La5Pb3 (P63/mcm): theory against experiment

Formation energy. Calculations give -0.749 eV/atom with DFT (r2SCAN), -0.742 eV/atom with r2SCAN+rVV10, -0.568 eV/atom with DFT (PBE), -0.573 eV/atom with PBE+D3(BJ), -0.545 eV/atom with revPBE, -0.746 eV/atom with PET-MAD-S 1.6 (machine-learned potential) and -0.554 eV/atom with DFT-LDA. Experiment gives -575.7 kJ/mol, or -0.7458 eV/atom (formation enthalpy, direct isoperibol calorimetry) and -577 kJ/mol, or -0.748 eV/atom (formation enthalpy, 300 K, direct isoperibol calorimetry).